Crystal  Symmetry  System  Functional  Remark  Calculated band gap [eV]  measured
magnesium bismuth telluride MgBi2Te4  R-3m  free-standing 2D crystal, number of layers: 1  HSE06+D3  -  1.61  -
hafnium tungsten oxide HfWO4  P4/nmm  (100)-oriented surface, thickness t = 5.3 Å  r2SCAN  doubtful: the cells may differ in a second way, such as a distortion that only some of them made, so their differences needn't come from the stated change  0.00  -
Al3AsSb2  I-4m2  -  HSE06  -  1.60  -
MnBr2  P63mc  sheet, 2 layers  HSE06  -  3.89  MnBr2 (P-3m1): band gap = 5.1 eV (film, 2 layers, 1.7 K, scanning tunnelling spectroscopy)
lithium hafnium bromide Li2HfBr6  P-31m  -  HSE06+D3  -  4.49  -
nickel hydride Ni2H  P-3m1  -  PBEsol  -  0.00  -
intermetallic BaNi2Ga2 (100)  I4/mmm  thickness t = 4.2 Å  HSE06  -  0.00  -
yttrium fluoroselenide (11-20)  P63/mmc  thickness t = 7.9 Å  HSE06  -  3.06  -
ScIrO4  P21/c  -  MS-PBEl  -  0.00  -
ditantalum silicide (100)  Pnma  thickness t = 10.1 Å  LDA  -  0.00  bulk Ta2Si (I4/mcm): band gap = 0 eV (metallic, no gap)
intermetallic Li3CeBi2 (10-10)  P-3m1  thickness t = 12.1 Å  HSEsol  -  0.19  -
intermetallic CoAu5 (110)  P4/mmm  thickness t = 8.1 Å  r2SCAN  -  0.00  -
intermetallic Ta2WCo9 (0001)  P-3m1  thickness t = 6.2 Å  PBEsol+SOC  -  0.00  -
magnesium titanium indium nitride MgTi4InN2  P-6m2  (11-20)-oriented surface, thickness t = 7.6 Å  r2SCAN+D3(BJ)-ATM  -  0.00  -
Ag2CdSnS4  Pmn21  -  HSE06  -  1.49  -
MnIr3  P63/mmc  -  HSEsol  not the ground state  0.00  -
Nb4SbSe8  F-43m  -  HSE06  -  0.00  -
YSc2N3  Pmmn  (100) surface, 8.1 Å film  r2SCAN  doubtful: the gap is so narrow that the bands may be crossed or inverted  0.13  -
FeSbSe (100)  P21/c  thickness t = 11.3 Å  r2SCAN  doubtful: the gap is so narrow that the bands may be crossed or inverted  0.10  -
As3Ga4InSb2 (11-20)  R3m  thickness t = 6.3 Å  HSE06  -  0.74  -
scheelite lutetium niobate (001)  I41/a  thickness t = 10.7 Å  HISS  -  6.11  -
intermetallic YRhPdIn  F-43m  -  r2SCAN  -  0.00  -
intermetallic FePd3Cu (110)  Cmcm  thickness t = 7.6 Å  HSE06  -  0.00  -
ZrSeTe  P63mc  sheet, 2 layers  LDA  -  0.00  -